Calculated properties

According to DFT (PBE), titanium zirconium oxide (TiZrO₄) in P4̄m2 (remark: without LO-TO splitting) has a highest Γ-point phonon frequency of 653 1/cm. Measurements on TiZrO4 (alloy, Pbcn) find a highest zone-centre phonon of 799 cm⁻¹ (Raman spectroscopy).

According to DFT (PBE), tantalum vanadium oxide (TaVO₅) in Pmn2₁ (+1.5% equibiaxial strain in (100)) has a strain energy of 3.828 meV atom⁻¹ and a mean in-plane stress σ∥ (positive = tensile) of 2.901 GPa.

According to PW91, HfCrFe2 in P4/mmm has a density of states N(E) averaged over approximately EF ± 0.2 eV of 1.086 states/eV per atom and a ⟨vF⟩ of 2.117 10⁵ m/s.

At the DFT (PBE) level, barium aluminum zirconium oxide (BaAl₂ZrO₆) in P4/mmm (with the lattice vectors of BaAl₂TiO₆) shows a hole effective mass (harmonic mean over directions) of 1.894 mₑ.

At the DFT (PBE) level, Ni₃Cu₃Sn₂ intermetallic in Amm2 (+2.4% equibiaxial strain in (100)) shows a theoretical energy band gap of 0.00 eV.

According to DFT (PBEsol), Ge3N4 in P31c (+1.5% biaxial strain in the (11-20) plane) has a theoretical energy band gap of 2.07 eV.

At the SCAN level, SiSn in F4̄3m (remark: doubtful: it includes the strain energy of another functional's geometry) shows a ΔEf of 0.18 eV atom⁻¹.

According to DFT (PBE), delafossite AgTaN₂ in R3̄m (+2% equibiaxial strain in (0001)) has a hole effective mass (harmonic mean over directions) of 0.327 mₑ, a strain energy of 12.11 meV atom⁻¹ and a mean in-plane stress σ∥ (positive = tensile) of 7.025 GPa.